Computed values

- CsAsO2 [Ima2]: r²SCAN+rVV10 V/N 24 Å³ per atom
- MgNiGe [Pnma]: r²SCAN V/N 15 Å³ per atom [measured: volume 15.25 Å³/atom (293 K, diffraction)]
- W2SiP [P-6m2]: r²SCAN V/N 15 Å³ per atom
- Th2PtH4 [I4/mcm]: r²SCAN V/N 13 Å³ per atom
- Sc3P [Pnma]: PBE V/N 21 Å³ per atom
- KSbTe2 [Fd-3m]: r²SCAN+rVV10 V/N 35 Å³ per atom
- Tl2Sb2S [P31m]: r²SCAN+rVV10 V/N 32 Å³ per atom
- TlSb [Fm-3m]: PBEsol V/N 29 Å³ per atom [measured: TlSb (Pm-3m): volume 28.76 Å³/atom (diffraction)]